{"formula": "Bi4AsTe4Cl", "sg": "C2/m, no. 12", "xc": "PBE+D3(BJ)", "lattice constant a [Å]": 19.70, "b [Å]": 4.292, "c [Å]": 7.456, "ρ [g/cm³]": 7.729, "mean distance to the closest neighbouring atom [Å]": 3.034, "angle between the a and c axes of the conventional cell [deg]": 96.84}
{"formula": "AuAg9InSn", "sg": "Pm", "case": "Li substituting for Ag (next to 8 Ag, 2 Au and 2 Sn), 1 in 18", "xc": "MACE-MPA-0 (machine-learned potential)", "remark": "doubtful", "substitutional energy [eV]": -0.78}
{"formula": "CsCl-type MgAu", "case": "(110) face, 4.6 Å film", "xc": "LDA", "computed energy gap [eV]": 0.00}
{"formula": "sodium lanthanum sulfide", "sg": "I41/amd, no. 141", "case": "(110) face, 8.1 Å film", "xc": "PBEsol", "ionization energy [eV]": 4.73}
{"formula": "Zn3O2S", "sg": "Imm2", "case": "(100) surface, 5.2 Å film", "xc": "PBE", "surface formation energy [J/m²]": 0.58}
{"formula": "tungsten sulfoselenide", "sg": "P-3m1, no. 164", "xc": "PBE+D3(BJ)", "computed energy gap [eV]": 0.72, "experiment": "WSeS (P3m1): optical gap = 1.84 eV (film, 1 layer, photoluminescence band centre)"}
{"formula": "YInN2", "sg": "P4/mmm, no. 123", "xc": "PBEsol", "lattice constant a [Å]": 3.367, "c [Å]": 4.762, "ρ [g/cm³]": 7.129, "mean distance to the closest neighbouring atom [Å]": 2.381, "separation of the closest pair of atoms [Å]": 2.381}
{"formula": "C15 SrRh2", "case": "neutral point defect V(Sr), 24-atom cell", "xc": "optB88-vdW", "electronic density of states near the Fermi level (within about 0.4 eV) [states/eV per atom]": 1.327}
{"formula": "boron nitride", "case": "point defect O(N) in a sheet, 1 in 16", "xc": "HSE06", "remark": "doubtful: the run may have ended in a false, metastable or unconverged electronic or spin state", "computed widest gap in the density of states around EF [eV]": 5.751, "largest local spin magnetic moment μ_spin [μB]": 0.000}
{"formula": "Si4GeC3", "sg": "P-43m, no. 215", "xc": "PBEsol", "average volume per atom [Å³ per atom]": 12.7}
{"formula": "MgCd4S4Te", "sg": "I-4m2", "case": "(100) surface, 6.4 Å film", "xc": "PET-OMat-S+D3(BJ) (machine-learned potential)", "surface formation energy [J/m²]": 0.55}
{"formula": "HfTiO4", "sg": "Cm", "case": "Nb substituting for Ti (6-fold site), 1 in 8", "xc": "r2SCAN", "remark": "doubtful: it includes the strain energy of another functional's geometry", "substitutional energy [eV]": 1.53}
{"formula": "monoclinic B4GaP5", "sg": "Cm, monoclinic", "case": "Zn substitutional on B (site 2 of 4), 1 in 12", "xc": "GFN1-xTB (tight binding)", "computed widest gap in the density of states around EF [eV]": 0.737, "computed occupied-unoccupied gap [eV]": 0.000}
{"formula": "barium chloride", "sg": "P-62m, no. 189", "case": "(10-10) face, 6.9 Å film", "xc": "PBE", "remark": "doubtful: it includes the strain energy of another functional's geometry", "surface formation energy [J/m²]": 0.22}
{"formula": "Si3GeSn2", "sg": "I-4m2, no. 119", "case": "(100) face, 4.1 Å film, hydrogen-capped", "xc": "PW91", "ionization energy [eV]": 4.86}
{"formula": "ordered Sn0.5Si0.5O2", "sg": "Cmmm, no. 65", "case": "(010) face, 6.5 Å film", "xc": "PBE", "electron affinity [eV]": 5.93}